First-principles data

PbAs₂S₄ (Pnma) by PBE → lattice parameter a 9.492 Å, lattice constant b 3.757 Å, lattice parameter c 18.57 Å, density 4.866 g cm⁻³, average nearest-neighbor distance ⟨d_NN⟩ 2.421 Å, d_min(As–first shell) 2.277 Å; vs measured: a = 7.89, b = 4.19, c = 19.62 Å (diffraction, on the paper's own axes); PbAs2S4 (sartorite, P21/c): density 5.1 g/cm³ (single crystal)
ordered Ga₀.₅Al₀.₅N (P3m1), +1.5% uniaxial strain along [1-100] by PET-OMat-S+D3(BJ) (machine-learned potential) (remark: without LO-TO splitting) → highest-frequency Γ mode without LO–TO splitting 701 cm^-1